Computed values

| formula | space group | case | theory | remark | atomic volume [Å³ per atom] | measured |
|---|---|---|---|---|---|---|
| Mg2AgGaSeO3 | Cm, monoclinic | - | HSE | - | 15.0 | - |
| Mn4N (tetramanganese nitride) | Pm-3m, cubic | biaxial ε∥ = +3%, (110) plane | r²SCAN | doubtful | 13.2 | unstrained Mn4N (Pm-3m): volume 11.57 Å³/atom (diffraction) |
| NaCu2LaP2 | P-3m1, trigonal | - | GGA-PBEsol | - | 18.6 | - |
| PbSnCdSe3 | P21/m, monoclinic | - | r²SCAN | - | 30.6 | - |
| TbPtP | F-43m, cubic | - | r²SCAN | - | 20.8 | - |
| Cd2MgSe2Te | P3m1, trigonal | - | r²SCAN | - | 30.3 | - |
| RuNi2Cu2Al5 | P4mm, tetragonal | - | r²SCAN | - | 12.5 | - |
| SnHg3Se4 | I-42m, tetragonal | +1% uniaxial strain parallel to [100] | HSE | - | 31.7 | - |